Simulation summary

r2SCAN+D3(BJ) predicts that KRbRuS2Cl4 in I-4m2 has a lowest optical phonon at the zone centre (negative if imaginary) of -117.4 cm⁻¹. GGA-PBEsol gives the Pt-Au compound Pt2Au in I4/mmm a resistivity at 300 K of 10.4 μΩ cm. MS0 gives FeSi in Pm-3m (+2% biaxial strain in the (111) plane, other dimensions held) a calculated band gap of 0.00 eV. In the lab, unstrained FeSi (cubic B20, P213) shows a band gap of 0.07 eV (single crystal, 10 K, infrared reflectivity with Kramers-Kronig analysis). MS-B86bl gives ordered Ga1.5Al0.5NP in R3m a density of states within about 0.2 eV of the Fermi level of 0.064 states/eV per atom. TM predicts that FeB-type manganese monoboride (+2% biaxial strain in the (100) plane) has a density of states within about 0.2 eV of the Fermi level of 0.369 states/eV per atom, a spin polarisation near the Fermi level of 21.53 % and a largest spin moment on one atom of 2.047 μB. GGA-PBEsol gives germanium carbide (GeC) in P4_2/mnm a calculated smallest direct gap of 2.221 eV. GW (G0W0@HSE06) gives Mg6SO3Se2 in P1 (at 3 GPa) a calculated band gap of 4.84 eV. GGA-PBEsol predicts that W3Ge in Pm-3n (remark: without LO-TO splitting) has a top optical phonon of 257 cm⁻¹. r²SCAN gives anatase titania in I4_1/amd (-0.75% uniaxial strain along [100]) a lattice constant c of 9.628 Å, a density of 3.884 g/cm³, a mean distance to the nearest neighbour of 1.927 Å, a shortest distance from Ti to its first shell of neighbours of 1.922 Å, a longest distance from Ti to its first shell of neighbours of 2.000 Å and a mean transverse strain of 0.301 %. When unstrained TiO2 (anatase, I41/amd) is measured, a = 3.785, c = 9.514 Å and the density is 3.84 g/cm³ (specific gravity). r²SCAN gives ordered AlAs0.4Sb0.6 in I-4m2 (-2% biaxial strain in the (001) plane) a volume of 26.2 Å³ per atom. HSE predicts that MgHfGa2 in P4/mmm (remark: doubtful: it includes the strain energy of another functional's geometry) has an energy of formation of -0.36 eV per atom. PET-OMat-S (machine-learned potential) gives the Ta-Ru compound TaRu2 in P6_3/mmc a shear modulus (Hill average) of 72.09 GPa, a Young's modulus (Hill average) of 197.6 GPa, an elastic constant C11 of 377.6 GPa, an elastic constant C12 of 260.5 GPa, an elastic constant C13 of 141.1 GPa and an elastic constant C33 of 456.2 GPa. r²SCAN gives calcium tantalum oxide (Ca4Ta2O9) in P6_3/m (remark: without LO-TO splitting) a top optical phonon of 822 cm⁻¹. PET-OMat-S (machine-learned potential) gives the Ta-Nb-Fe compound TaNbFe in Imma an energy of formation of 0.01 eV per atom. BLYP predicts that barium cobalt germanide (BaCo2Ge2) in I4/mmm has a density of states within about 0.2 eV of the Fermi level of 0.516 states/eV per atom. GGA-PBEsol gives lithium lead selenide (Li2Pb2Se3) in C2/m (remark: doubtful) a mean electronic relative permittivity of 10.53 and a long-wavelength refractive index (mean over directions) of 3.245.